r2SCAN+U+rVV10, without spin-orbit coupling, at 300 K run on rhombohedral MgNiO3 in No. 148 finished: electron density-of-states effective mass = 18.55 m_e, density of states effective mass of holes mdh = 14.87 m_e
r2SCAN run on orthorhombic AlAsO4 in No. 65, temperature: 300 finished: phonon thermal conductivity κph in the direction where it is highest, from the Boltzmann equation with r2SCAN at 300 K = 66.91 W/(m·K), isotope-pure κph at T = 300 K, averaged over directions (BTE, r2SCAN) = 48.29 W/(m·K), τ_4ph⁻¹/τ_tot⁻¹ for heat-carrying modes (r2SCAN-BTE, T = 300 K) = 3.5 %, phonon MFP at 50% of cumulative κL at 300 K from the Boltzmann transport equation with r2SCAN = 66.1 nm, a-axis lattice thermal conductivity at 300 K (r2SCAN, phonon BTE) = 51.49 W/(m·K), b-axis κl at T = 300 K obtained by solving the BTE with the r²SCAN functional = 26.18 W/(m·K)
r2SCAN+rVV10 run on cubic AgBiSe2 in No. 227 finished: density = 8.07 g cm⁻³, E_compound − E_competing phases = -7 meV/atom, cohesion energy = 3.11 eV per atom [experiment: AgBiSe2 (P-3m1): density = 7.95 g/cm³ (300 K, X-ray density)]
r2SCAN run on tetragonal PbU2O2 in No. 139 finished: shear elastic modulus = 42 GPa, modulus of elasticity in tension = 107 GPa
r2SCAN run on AlMoReO6 in P42nm finished: largest atomic magnetic moment = 0.50 μB, saturation magnetisation μ_0M_s = 0.00 T, ferromagnetic stabilization energy relative to the lowest competing magnetic order = -17 meV per magnetic atom
Boltzmann equation in PET-MAD, on a structure that the potential relaxed and DFT didn't run on ZnIn2GeN4 in I-42m, temperature: 300, grain: 20 finished: MLIP-BTE ⟨κ_lat⟩ at 300 K = 42.90 W/(m·K), lattice thermal conductivity along the most conductive direction at 300 K from the Boltzmann transport equation with a machine-learned potential = 43.76 W/(m·K), Boltzmann-transport lattice thermal conductivity κl along the poorest-conducting direction at 300 K from a machine-learned force field = 42.48 W/(m·K), lattice thermal conductivity anisotropy ratio κ_max/κ_min at 300 K (BTE, machine-learned potential) = 1.03, average lattice thermal conductivity without isotope scattering at 300 K from the Boltzmann transport equation with a machine-learned interatomic potential = 44.36 W/(m·K), mean ratio of phonon linewidth to phonon frequency at 300 K from the Boltzmann equation with MLIP force constants = 0.80 %
r2SCAN+U+rVV10 run on tetragonal LiCuO2 in No. 141 finished: r2SCAN+U full-QHA orientation-averaged linear expansion coefficient αL(300 K) = 16.4 ppm/K, fraction of the positive contribution to thermal expansion canceled by modes with negative Grüneisen parameters at 300 K (r2SCAN+U) = 0.00 %
r2SCAN+rVV10 run on hexagonal TlSr6Ag3Te14(0001) surface in No. 193 (remark: may be polar) finished: surface energy per unit area = 0.56 J/m^2
r2SCAN run on hexagonal CaP in No. 189 finished: density = 2.45 g cm⁻³, E_compound − E_competing phases = -35 meV/atom, cohesion energy = 4.02 eV per atom
vdW-DF-cx run on triclinic Rb4Ge2Sb2OS7Br2 in No. 1 finished: magnetic moment = 0.00 μB/atom
DD-r2SCANH with spin-orbit coupling run on monoclinic ordered Ga2Te1.75Se1.25 in No. 6 finished: smallest vertical gap relative to the band gap Eg, both from DD-r2SCANH = 0.25 eV
Meep, on r2SCAN run on orthorhombic Pd19Pt2Au6O30 in No. 71, gap: HSE06, wavelength: 193, period: 100, width: 30, height: 150 finished: WGP ER (λ = 193 nm) = 28.1 dB, optical transmission through the wire-grid polarizer (WGP) at 193 nm = 28 %
HSE06 run on Sr8As5Br in I-4 finished: n-type Fermi surface complexity factor Nv*K* from HSE06 = 1, me* (HSE06, lightest direction) = 0.15 m_e, me* (HSE06, heaviest direction) = 0.35 m_e, smallest HSE06-calculated vertical energy difference between the electron band and the next band near the CB edge = 0.35 eV, assured HSE06 conduction-band complexity factor = 1, assured electron density-of-states effective mass (HSE06) = 0.23 m_e
r2SCAN run on monoclinic TiIr2B2 in No. 12, no spin finished: theoretical electronic band gap = 0.00 eV
DD-RSH-CAM with spin-orbit coupling run on rhombohedral RbNbO3 in No. 160 finished: theoretical DD-RSH-CAM direct–fundamental gap difference Eg,dir − Eg = 0.83 eV
r2SCAN run on monoclinic Ba9La2Ti12O36(4 0 1) surface in No. 8 (remark: may be polar) finished: surface energy per unit area = 1.20 J/m^2
r2SCAN run on LiInS2 in Fd-3m finished: bulk elastic modulus = 57 GPa
r2SCAN+rVV10 run on trigonal Mg2Sb3(BF4)4F9 in No. 143 finished: bulk elastic modulus = 31 GPa
G0W0 with spin-orbit coupling run on rhombohedral KAu3SnSi2Te6 in No. 146 finished: theoretical electronic band gap = 1.71 eV
r2SCAN's bands fitted to HSE06's (with spin-orbit coupling) run on triclinic Na2ZnPbSn4 in No. 1, temperature: 600, bands: hse06, doping: 19 finished: HSE06+SOC band gap of the bands used (negative for band overlap) = 0.37 eV
r2SCAN run on orthorhombic Cs2HgSiSe4 in No. 70 finished: density = 4.62 g cm⁻³, E_compound − E_competing phases = 36 meV/atom, cohesion energy = 3.00 eV per atom
r2SCAN run on orthorhombic TiNb2B in No. 59 finished: density = 7.10 g cm⁻³, E_compound − E_competing phases = 43 meV/atom, cohesion energy = 6.34 eV per atom, DOS at EF = 0.95 per eV per atom
r2SCAN run on tetragonal BiSn4PTe4 in No. 79 finished: heat of formation = -0.18 eV per atom
r2SCAN run on Ba2Cu3 in R-3m, spin-orbit: if heavy finished: r2SCAN resistivity of a square wire of width 8 nm at 300 K, including any spin-orbit correction = 44.5 μΩ cm
r2SCAN run on cubic HgTl3 in No. 221 finished: density = 11.74 g cm⁻³, E_compound − E_competing phases = 36 meV/atom, cohesion energy = 1.65 eV per atom, DOS at EF = 0.62 per eV per atom
r2SCAN+rVV10 run on rhombohedral RbGeH3(12-32) surface in No. 160 finished: surface energy per unit area = 0.17 J/m^2
r2SCAN+rVV10 run on cubic Cu2S in No. 224 finished: cell volume per atom = 19.4 A^3/atom [experiment: Cu2S (P43212): volume = 15.02 Å³/atom (diffraction)]
r2SCAN run on hexagonal MoB3As5 in No. 186 finished: magnetic moment = 0.00 μB/atom
r2SCAN+rVV10 run on monoclinic NdO(OH) in No. 4 finished: cell volume per atom = 12.4 A^3/atom
HSE06 run on Ag3CuSi2Te6 in P-1 finished: theoretical direct band gap = 1.59 eV
r2SCAN's bands fitted to HSE06's (without spin-orbit coupling) run on La3Au3Bi4 in I-43d, temperature: 900, bands: hse06, doping: 20 finished: input band gap at the HSE06 level (below zero for overlapping bands) = 0.75 eV
phonons at Γ and the response to a field (r2SCAN+rVV10) run on rhombohedral KSnSb in No. 166, temperature: 300, bands: hse06, carriers: electrons, doping: 19 finished: static dielectric constant used in AMSET = 11.9, effective energy of the polar optical phonons = 17 meV